Computed values

Formula, Symmetry, System, experiment, Method, Remark, Volume [Å³ per atom]
Sn, Pm-3m, -, "Sn (I41/amd): volume 27.06 Å³/atom (298 K, diffraction)", GGA-PBEsol, -, 27.9
cubic iron, Fm-3m, -, "Fe (Im-3m): volume 11.64 Å³/atom (10 K, diffraction)", LDA, doubtful, 9.6
ZnCNi3, Pm-3m, -, -, PET-OMat-S (machine-learned potential), -, 10.6
monoclinic Hf5TiN6, P2/m, -, -, PET-OMat-S (machine-learned potential), -, 11.4
cubic ordered InAs0.75P0.25, P-43m, under uniaxial strain of +2.25% in the [001] direction, -, GFN1-xTB (tight binding), -, 27.8
WSeTe, P-6m2, +0.5% biaxial strain in the (0001) plane, -, rev-vdW-DF2, -, 23.1
monoclinic Cu3In2AlO6, C2/m, -, -, AM05, -, 12.6
HgZnS2, Cm, -0.8% biaxial strain in the (001) plane, -, r²SCAN, -, 22.4
NaMnSb, P4/nmm, -1% uniaxial strain along [110], -, GGA-PBEsol, -, 22.9
orthorhombic MnFePdNi, Cmmm, pressure: 1.5 GPa, -, MACE-MPA-0 (machine-learned potential), doubtful: it relaxed to a cell whose proportions differ from the given one's by over 8%, 13.2
orthorhombic MnFe7B4, Cmm2, -, -, GGA-PBEsol, -, 8.6
PdRhCo4Pt2, P2/m, -, -, GGA-PBEsol, -, 12.8
Cs2RbGaF6, Fm-3m, -, -, GGA-PBE, -, 20.4
cubic MnRhAuSn, F-43m, pressure: 15 GPa, -, GGA-PBEsol, -, 15.0
tetragonal CsAg2Fe2F7, I4/mmm, -, -, PBE+U, -, 15.7
Sb2Te3, R-3m, +1% biaxial strain in the (0001) plane, "unstrained Sb2Te3 (R-3m): volume 31.97 Å³/atom (302 K, diffraction)", r²SCAN+D3(BJ), -, 33.0